Calculations on Pb3TaHf2O9 in P-3m1 with MACE-MPA-0 (machine-learned potential) yield an elastic constant C44 of 83.08 GPa, a Poisson's ratio (Hill average) of 0.334, a longitudinal speed of sound in a polycrystal of 4.909 km/s, a transverse speed of sound in a polycrystal of 2.453 km/s and an elastic Debye temperature of 338.6 K.

Calculations on MnCo3Fe2Ni2 in P-4m2, No. 115 with PET-OMat-S (machine-learned potential) (remark: not the ground state) yield an elastic constant C44 of 98.81 GPa, a Poisson's ratio (Hill average) of 0.332, a longitudinal speed of sound in a polycrystal of 4.989 km/s, a transverse speed of sound in a polycrystal of 2.504 km/s and an elastic Debye temperature of 372.6 K.

With CHGNet 0.3.0 (machine-learned potential), we obtain for Li2Nb2SeTe3 in P3m1, No. 156 (at 4 GPa) an elastic constant C44 of 35.75 GPa, a Poisson's ratio (Hill average) of 0.319, a longitudinal speed of sound in a polycrystal of 3.670 km/s, a transverse speed of sound in a polycrystal of 1.893 km/s and an elastic Debye temperature of 232.0 K.

Calculations on Fe5AlSi4 in P4/mmm with PET-OMat-S (machine-learned potential) yield an elastic constant C44 of 115.7 GPa, a Poisson's ratio (Hill average) of 0.262, a longitudinal speed of sound in a polycrystal of 7.760 km/s, a transverse speed of sound in a polycrystal of 4.407 km/s and an elastic Debye temperature of 662.2 K.

Calculations on LiScSeTe in R3m, No. 160 with PET-OMat-S+D3(BJ) (machine-learned potential) yield an elastic constant C44 of 8.46 GPa, a Poisson's ratio (Hill average) of 0.420, a longitudinal speed of sound in a polycrystal of 3.263 km/s, a transverse speed of sound in a polycrystal of 1.213 km/s and an elastic Debye temperature of 135.7 K.

With SG4, we obtain for B2PSb in R3m an elastic constant C44 of 93.57 GPa, a Poisson's ratio (Hill average) of 0.196, a Vickers hardness (empirical estimate) of 15.18 GPa, a longitudinal speed of sound in a polycrystal of 7.306 km/s, a transverse speed of sound in a polycrystal of 4.494 km/s and an elastic Debye temperature of 604.9 K.

Calculations on Fe3GaAl2 in P4/mmm with MACE-MPA-0 (machine-learned potential) yield an elastic constant C44 of 127.1 GPa, a Poisson's ratio (Hill average) of 0.262, a longitudinal speed of sound in a polycrystal of 5.771 km/s, a transverse speed of sound in a polycrystal of 3.277 km/s and an elastic Debye temperature of 474.1 K.

With rigid-ion Morse (force field), we obtain for ZnAl2SnO6 in R3, No. 146 (R3 atomic arrangement with 77% mixed pairs) an elastic constant C44 of 77.82 GPa, a highest zone-centre vibration of the computed cell of 852.8 cm⁻¹, an energy relative to the R3 order with 100% unlike pairs of 2.360 meV/atom, a Poisson's ratio (Hill average) of 0.308, a longitudinal speed of sound in a polycrystal of 7.693 km/s and a transverse speed of sound in a polycrystal of 4.050 km/s.

Calculations on Sc3AgZn2 in P-3m1, No. 164 with PET-OMat-S (machine-learned potential) yield an elastic constant C44 of 33.08 GPa, a Poisson's ratio (Hill average) of 0.281, a longitudinal speed of sound in a polycrystal of 4.826 km/s, a transverse speed of sound in a polycrystal of 2.662 km/s and an elastic Debye temperature of 328.8 K.

Calculations on Sr4BaS5 in I4/mmm with PET-OMat-S (machine-learned potential) yield an elastic constant C44 of 23.84 GPa, a Poisson's ratio (Hill average) of 0.232, a longitudinal speed of sound in a polycrystal of 4.814 km/s, a transverse speed of sound in a polycrystal of 2.844 km/s and an elastic Debye temperature of 304.8 K.

Calculations on BeCd5Se6 in P3m1, No. 156 with SevenNet-l3i5 (machine-learned potential) yield an elastic constant C44 of 12.58 GPa, a Poisson's ratio (Hill average) of 0.385, a longitudinal speed of sound in a polycrystal of 3.466 km/s, a transverse speed of sound in a polycrystal of 1.501 km/s and an elastic Debye temperature of 166.3 K.

Calculations on Ag3CuAl6 in P3m1 with MACE-MPA-0 (machine-learned potential) yield an elastic constant C44 of 19.41 GPa, a Poisson's ratio (Hill average) of 0.423, a longitudinal speed of sound in a polycrystal of 4.192 km/s, a transverse speed of sound in a polycrystal of 1.535 km/s and an elastic Debye temperature of 199.9 K.

Calculations on WCo4Al5 in P4/mmm, No. 123 with PET-OMat-S (machine-learned potential) yield an elastic constant C44 of 134.0 GPa, a Poisson's ratio (Hill average) of 0.280, a longitudinal speed of sound in a polycrystal of 6.421 km/s, a transverse speed of sound in a polycrystal of 3.547 km/s and an elastic Debye temperature of 509.1 K.

With PET-MAD-S 1.6 (machine-learned potential), we obtain for Rb2SnH5F in I4mm, No. 107 an elastic constant C44 of 8.07 GPa, a Poisson's ratio (Hill average) of 0.264, a longitudinal speed of sound in a polycrystal of 2.772 km/s, a transverse speed of sound in a polycrystal of 1.571 km/s and an elastic Debye temperature of 199.1 K.

As measured, Cu (Fm-3m) has a C44 of 75 GPa (single crystal, 300 K), a Poisson's ratio of 0.36 (>99.95% purity), a longitudinal speed of sound of 4600 m/s, or 4.6 km/s (293 K), a transverse speed of sound of 2.325 km/s (polycrystal, 295 K) and a Debye temperature of 315 K (fcc, 298 K). With WC, we obtain for Cu in Fm-3m an elastic constant C44 of 97.55 GPa, a Poisson's ratio (Hill average) of 0.337, a longitudinal speed of sound in a polycrystal of 5.194 km/s, a transverse speed of sound in a polycrystal of 2.574 km/s and an elastic Debye temperature of 383.5 K.

Calculations on Ni2SnBi in P3m1, No. 156 with SevenNet-l3i5 (machine-learned potential) yield an elastic constant C44 of 48.96 GPa, a Poisson's ratio (Hill average) of 0.354, a longitudinal speed of sound in a polycrystal of 3.791 km/s, a transverse speed of sound in a polycrystal of 1.804 km/s and an elastic Debye temperature of 228.0 K.

With PET-OMat-S (machine-learned potential), we obtain for Ge4SnSe2Te3 in R-3m, No. 166 an elastic constant C44 of 44.32 GPa, a Poisson's ratio (Hill average) of 0.238, a longitudinal speed of sound in a polycrystal of 3.716 km/s, a transverse speed of sound in a polycrystal of 2.178 km/s and an elastic Debye temperature of 241.8 K.

Calculations on CaVNO2 in I4/mcm, No. 140 with PET-OMat-S (machine-learned potential) yield an elastic constant C44 of 109.6 GPa, a Poisson's ratio (Hill average) of 0.246, a longitudinal speed of sound in a polycrystal of 8.857 km/s, a transverse speed of sound in a polycrystal of 5.142 km/s and an elastic Debye temperature of 762.5 K.

Calculations on ZnHg2STe2 in P3m1 with PET-MAD-S 1.6 (machine-learned potential) yield an elastic constant C44 of 14.79 GPa, a Poisson's ratio (Hill average) of 0.363, a longitudinal speed of sound in a polycrystal of 3.010 km/s, a transverse speed of sound in a polycrystal of 1.395 km/s and an elastic Debye temperature of 150.6 K.

With GFN1-xTB (tight binding), we obtain for Nb8Cd in I4/mmm, No. 139 an elastic constant C44 of 43.33 GPa, a Poisson's ratio (Hill average) of 0.329, a longitudinal speed of sound in a polycrystal of 3.878 km/s, a transverse speed of sound in a polycrystal of 1.956 km/s and an elastic Debye temperature of 245.3 K.

Calculations on Ca4Ag3Ge in R-3m, No. 166 with SevenNet-l3i5 (machine-learned potential) yield an elastic constant C44 of 17.40 GPa, a Poisson's ratio (Hill average) of 0.292, a longitudinal speed of sound in a polycrystal of 3.749 km/s, a transverse speed of sound in a polycrystal of 2.033 km/s and an elastic Debye temperature of 229.7 K.

With SevenNet-0 (machine-learned potential), we obtain for niobium gallium carbide (Nb2GaC) in R-3m, No. 166 an elastic constant C44 of 50.83 GPa, a Poisson's ratio (Hill average) of 0.363, a longitudinal speed of sound in a polycrystal of 5.435 km/s, a transverse speed of sound in a polycrystal of 2.523 km/s and an elastic Debye temperature of 344.3 K.

With GFN1-xTB (tight binding), we obtain for Be4MgTe5 in I-4m2, No. 119 an elastic constant C44 of 58.35 GPa, a Poisson's ratio (Hill average) of 0.265, a longitudinal speed of sound in a polycrystal of 5.378 km/s, a transverse speed of sound in a polycrystal of 3.043 km/s and an elastic Debye temperature of 357.7 K.

With PET-OMat-S (machine-learned potential), we obtain for TiNb2Mn3 in P4/mmm, No. 123 an elastic constant C44 of 56.67 GPa, a Poisson's ratio (Hill average) of 0.319, a longitudinal speed of sound in a polycrystal of 6.147 km/s, a transverse speed of sound in a polycrystal of 3.169 km/s and an elastic Debye temperature of 437.6 K.

Calculations on In3Ga3N2As4 in P3m1 with DFT (PBEsol) yield an elastic constant C44 of 30.31 GPa, a Poisson's ratio (Hill average) of 0.297, a Vickers hardness (empirical estimate) of 5.492 GPa, a longitudinal speed of sound in a polycrystal of 4.650 km/s, a transverse speed of sound in a polycrystal of 2.498 km/s and an elastic Debye temperature of 301.3 K.

Calculations on BaRhSbO6 in P-31c, No. 163 with MACE-MPA-0 (machine-learned potential) yield an elastic constant C44 of 22.41 GPa, a Poisson's ratio (Hill average) of 0.337, a longitudinal speed of sound in a polycrystal of 4.760 km/s, a transverse speed of sound in a polycrystal of 2.360 km/s and an elastic Debye temperature of 311.1 K.

Calculations on SrAgGe3 in I4mm, No. 107 with PET-OMAD-S (machine-learned potential) yield an elastic constant C44 of 27.65 GPa, a Poisson's ratio (Hill average) of 0.351, a longitudinal speed of sound in a polycrystal of 3.765 km/s, a transverse speed of sound in a polycrystal of 1.803 km/s and an elastic Debye temperature of 217.3 K.

With r2SCAN meta-GGA, we obtain for NiMgAs in F-43m, No. 216 (constrained to the NiZnAs lattice) an elastic constant C44 of 53.70 GPa, a largest spin moment on one atom of 0.000 μB, a Poisson's ratio (Hill average) of 0.330, a longitudinal speed of sound in a polycrystal of 5.905 km/s, a transverse speed of sound in a polycrystal of 2.973 km/s and an elastic Debye temperature of 404.3 K.

With DFT (PBEsol), we obtain for CuHg2GaS4 in I-42m, No. 121 an elastic constant C44 of 31.01 GPa, a Poisson's ratio (Hill average) of 0.357, a longitudinal speed of sound in a polycrystal of 4.026 km/s, a transverse speed of sound in a polycrystal of 1.898 km/s and an elastic Debye temperature of 227.4 K.

Calculations on Pb7SSe5Te in R3m with PET-OMAD-S (machine-learned potential) yield an elastic constant C44 of 41.73 GPa, a Poisson's ratio (Hill average) of 0.298, a longitudinal speed of sound in a polycrystal of 3.053 km/s, a transverse speed of sound in a polycrystal of 1.638 km/s and an elastic Debye temperature of 177.9 K.

Calculations on RbTl2TaSe4 in I-42m, No. 121 with GAM yield an elastic constant C44 of 2.02 GPa.

With DFT (PBEsol), we obtain for Cd2Hg4S3Se3 in P3m1, No. 156 an elastic constant C44 of 12.72 GPa, a Poisson's ratio (Hill average) of 0.375, a longitudinal speed of sound in a polycrystal of 3.290 km/s, a transverse speed of sound in a polycrystal of 1.473 km/s and an elastic Debye temperature of 164.9 K.